Computed values

Hf2Se4Te2Ti (P3m1, trigonal), Br dopant on a Te site (next to 3 Hf), doped with 12.5% bromine by GGA-PBE (remark: doubtful) -> D(E) averaged from about 0.4 eV below to about 0.4 eV above E_F 0.248 states/eV per atom
L1₁-ordered CuPt(11-20) surface, film 8.2 angstroms in thickness by optB86b-vdW -> D(E) averaged from about 0.2 eV below to about 0.2 eV above E_F 0.854 states/eV per atom
AlCOSc (R-3m, rhombohedral) by r²SCAN -> cell parameter a 3.274 Å, lattice parameter c 30.11 Å; vs lab value: a = 3.26, c = 30.116 Å (293 K, diffraction)
GeIrLa (I41md, tetragonal), Pb dopant on an Ir site, sublattice concentration 1/10 by GGA-PBEsol -> D(E) averaged from about 0.4 eV below to about 0.4 eV above E_F 0.704 states/eV per atom
WMoSi4 (P2), Nb substituting for W (site 2 of 3), 1 in 6 by GGA-PBE -> cell parameter a 4.632 Å, lattice constant b 6.604 Å, lattice parameter c 8.038 Å, avg. dopant–NN distance (10 neighbors) 2.649 Å, relative change in volume per atom 0.610 %
ordered Hf0.5Ti0.5Si(010) surface (P21/m, monoclinic), film 5.6 angstroms in thickness by r²SCAN -> D(E) averaged from about 0.2 eV below to about 0.2 eV above E_F 0.430 states/eV per atom
Nb4ZnAg2Al6Si3 (Pmm2) by GGA-PBE -> D(E) averaged from about 0.4 eV below to about 0.4 eV above E_F 0.347 states/eV per atom
AsH5O10P2 (P-1, triclinic) by MACE-MPA-0+D3(BJ) (machine-learned potential) -> formation enthalpy -1.69 eV atom⁻¹